Calculated properties

TiZrSe$_{4}$ (I-4m2) (+3% uniaxial strain parallel to [100]) was studied in PBEsol, where its volume equals 23.9 Å³ per atom. Experimentally, unstrained TiZrSe4 (P2/m) has a volume of 23.13 Å³/atom (diffraction).